DFT results

- hexagonal Hf$_6$ZnBi$_2$ (space group P-62m, no. 189): r2SCAN meta-GGA formation energy from the elements -0.24 eV atom⁻¹
- tetragonal Pt$_2$Si (space group I4/mmm, no. 139), +3.6% (100) biaxial strain: r2SCAN meta-GGA atomic volume 15.8 Å3/atom; vs lab value: unstrained Pt2Si (I4/mmm): volume = 15.49 Å³/atom (diffraction)